## Li₂SO in P6₃mc
MACE-MPA-0 (machine-learned potential) results
remark: without LO-TO splitting
top optical phonon: 718 cm⁻¹

## Fe₃Sn in Pm3̄m
r²SCAN results
remark: without LO-TO splitting
top optical phonon: 266 cm⁻¹

## LiTl₃Ga₃Bi in P4mm
SevenNet-0 (machine-learned potential) results
remark: without LO-TO splitting
top optical phonon: 221 cm⁻¹

## Cu₂CdSnO₄ in C2/m
MACE-MPA-0 (machine-learned potential) results
remark: without LO-TO splitting
top optical phonon: 586 cm⁻¹

## rutile stannic oxide in P4₂/mnm
r²SCAN results
remark: without LO-TO splitting
top optical phonon: 763 cm⁻¹
lab value: highest zone-centre phonon = 777 cm⁻¹ (rutile, single crystal, B2g mode)

## zirconium silicon sulfide in P4/nmm, +0.8% biaxial strain in the (110) plane
GGA-PBEsol results
remark: without LO-TO splitting
top optical phonon: 376 cm⁻¹
lab value: unstrained ZrSiS (tetragonal PbFCl-type, P4/nmm): highest zone-centre phonon = 347 cm⁻¹ (single crystal, 300 K, Raman spectroscopy)

## Pb₂HfTiO₆ in P4mm
MACE-MPA-0+D3(BJ) (machine-learned potential) results
remark: without LO-TO splitting
top optical phonon: 738 cm⁻¹

## Zn₂STe in R3m
Stillinger-Weber (force field) results
remark: without LO-TO splitting
top optical phonon: 419 cm⁻¹